compound & space group & case & theory & remark & result & measured \\
\hline
MoAu₃Te₄ & P4̄3m, No. 215 & - & mBEEF & - & net magnetic moment μ 0.1 μB/atom & - \\
Zr2AlO & P63/mmc & - & DFT (LDA) & - & mean density of states in a window of roughly ±0.2 eV centred on EF 0.662 states/eV per atom & - \\
Mn₃SO₈ & P2, No. 3 & - & DFT-HSE06 & not the ground state & max. atomic spin moment ms 3.772 Bohr magnetons & - \\
V₁₂Mo₂SiGe & Fm3̄, No. 202 & - & DFT-PBEsol & - & mean density of states in a window of roughly ±0.4 eV centred on EF 0.972 states/eV per atom & - \\
C₅H₇N₁₁O₆ & P1̄, No. 2 & at 1 GPa & r²SCAN+D3(BJ) & - & mean atomic volume 9 Å3/atom & C5H7N11O6 (P-1) at ambient pressure: volume 9.97 Å³/atom (150 K, diffraction) \\
Hf₄Ni & Ibam, No. 72 & - & PET-OMat-S (machine-learned potential) & - & softest optical mode frequency at q = 0 (negative if unstable) 13.11 1/cm & - \\
AgGa₂S₃Cl & Cm, No. 8 & - & DFT-r2SCAN & - & mean atomic volume 23 Å3/atom & - \\
ilmenite NiTiO3 & R-3 & +1% uniaxial strain along [0001] & rigid-ion Morse (force field) & - & strain energy per atom 0.819 meV/atom; longitudinal stress in uniaxial tension (+) or compression (−) 2.520 GPa & - \\
Nb₂TaSiGe₅ & C2, No. 5 & +1.2% biaxial strain in the (001) plane & HSE03+SOC & - & mean density of states in a window of roughly ±0.2 eV centred on EF 0.329 states/eV per atom & - \\
InLaAu2Zn2 & C2/m & - & HISS & - & calculated E_gap 0.0 eV & - \\
NbRu₄Ge₃ & Pmmm, No. 47 & - & PET-MAD-S 1.6 (machine-learned potential) & without LO-TO splitting & highest Γ-point phonon frequency 237 1/cm & - \\
HfPdFeGa & F4̄3m, No. 216 & - & DFT-r2SCAN & not the ground state & C12 120.7 GPa; C44 68.20 GPa; max. atomic spin moment ms 1.717 Bohr magnetons; Poisson's ratio νH in the Hill approximation 0.336; polycrystalline longitudinal sound velocity 4.396 km/s; transverse wave speed cT in a polycrystalline solid 2.184 km/s & - \\
PdIn₅ & P4/mmm, No. 123 & - & DFT (LDA) & - & softest optical mode frequency at q = 0 (negative if unstable) 55.64 1/cm & - \\
Rh2CoAl3 & P4/mmm & - & PBEsol+DMFT & - & calculated E_gap 0.0 eV & - \\
BiSbO₄ & Cmmm, No. 65 & - & DFT-HSE06 & - & calculated E_gap 2.0 eV & - \\
DySH & P6̄m2, No. 187 & - & DFT-HSE06 & - & max. atomic spin moment ms 4.935 Bohr magnetons & - \\
LaSn₂TaO₆ & Fm3̄m, No. 225 & - & DFT (LDA) & - & electron effective mass 0.26 m0 & - \\
Al3Ga & Pm-3m & - & vdW-DF3-opt1 & - & mean atomic volume 17 Å3/atom & - \\
LaZn₃Al & I4mm, No. 107 & -0.8% uniaxial strain along [110] & DFT-r2SCAN & - & mean atomic volume 20 Å3/atom & - \\
zincblende MgTe & - & +0.5% biaxial strain in the (110) plane & PET-MAD-S 1.6 (machine-learned potential) & - & strain energy per atom 0.340 meV/atom; mean biaxial stress (tension positive) 0.303 GPa & - \\
Bi5SbS4Te5 & P3m1 & - & rev-vdW-DF2 & - & mean atomic volume 30 Å3/atom & - \\
Au₂AlBO₄ & I4̄, No. 82 & - & TPSS & doubtful: it includes the strain energy of another functional's geometry & formation energy per atom -1.4 eV/atom & - \\
Ba₄CuAuSb₂ & P4/mmm, No. 123 & on the lattice of Ba4CuAuAs2 & HSE12s & - & calculated E_gap 0.5 eV & - \\
p-chloranil (C₆Cl₄O₂) & - & +1.5% biaxial strain in the (001) plane & GW (G0W0@r²SCAN) & - & calculated smallest valence-to-conduction band gap at the same k-point 4.289 eV & - \\